Crystal  Symmetry  Case  Functional  Remark  Result  measured
(100)-oriented Al2Zn2Ca surface  I4/mmm, no. 139  d_slab = 4.1 Å  DFT (PBEsol)  -  density of states within about 0.2 eV of the Fermi level 0.780 states/eV per atom  -
V2MgO5  Cmcm, no. 63  -  DFT (r2SCAN)  -  largest spin moment on one atom 0.778 μB  -
(010)-oriented HgPdTl2Cl6 surface  C2/m, no. 12  d_slab = 10.2 Å  hybrid DFT (HSE06)  -  mean distance to the nearest neighbour 2.448 Å; distance between the film's outermost nuclei 10.21 Å; shortest distance between two atoms 2.283 Å  -
In3Sn  P4/mmm  neutral B interstitial, 32-atom cell, In-rich  DFT-LDA  doubtful  defect formation energy 2.17 eV  -
Al4CuPd3La2  P-4m2, no. 115  neutral Cu_Pd (5-fold site), 30 atoms per supercell  hybrid DFT (HSE06)  -  density of states within about 0.4 eV of the Fermi level 0.582 states/eV per atom  -
ordered In0.5Al0.5P  Aem2, no. 39  Sn_In (site 1 of 2), site fraction 1/8  hybrid DFT (HSE06)  -  calculated widest gap near the Fermi level 1.627 eV; calculated gap between filled and empty levels 0.000 eV  In0.5Al0.5P (zincblende random alloy, F-43m): smallest direct gap 2.6 eV (film, low-temperature optical absorption)
CuAlSTe  Cc  (010) surface, 11.9 Å film  DFT (r2SCAN)  -  ionization energy 5.37 eV  -
WCu4Al3  -  (110) film, about 8 Å thick, with Ta for the outermost Al  DFT (PBEsol)  -  mean distance to the nearest neighbour 2.498 Å; height between the outermost atoms 6.446 Å; distance from a replaced site to the nearest atom of the rest of the film 2.556 Å  -
Pt2Au  I4/mmm  (100) surface, 7.0 Å film  hybrid DFT (HSE06)  -  work function 4.94 eV  -
(110)-oriented NaO3 surface  Imm2, no. 44  d_slab = 13.4 Å  DFT (PBEsol)  doubtful: the cells may differ in a second way, such as a distortion that only some of them made, so their differences needn't come from the stated change  surface energy 0.09 J/m2  -
CrRh3  Pm-3m  -  DFT (PBEsol)  -  density of states within about 0.4 eV of the Fermi level 0.980 states/eV per atom; spin polarisation near the Fermi level 35.02 %; largest spin moment on one atom 1.665 μB  -
B2 AlOs  -  -  hybrid DFT (HSE06)  -  density of states within about 0.2 eV of the Fermi level 0.560 states/eV per atom; mean Fermi velocity 8.009 10⁵ m/s  -
RhAg2Ir4  Cmcm, no. 63  -  BEEF-vdW  doubtful: it includes the strain energy of another functional's geometry  energy of formation 0.28 eV/atom  -
PdPtSi  Pnma, no. 62  Ni_Pd, site fraction 1/8  PET-OMat-S (machine-learned potential)  -  substitution energy 0.69 eV  -
cristobalite-type PNO  I212121, no. 24  neutral O_i, 48-atom host supercell, chemical potentials taken from the elemental phases  DFT (PBEsol)  -  defect formation energy 1.11 eV  -
Hf4S4SeTe3  P1, no. 1  -  HSE06+D3(BJ)  doubtful: the average over energy may be far from the value at the Fermi level itself, and can even change the other way  density of states within about 0.4 eV of the Fermi level 0.099 states/eV per atom  -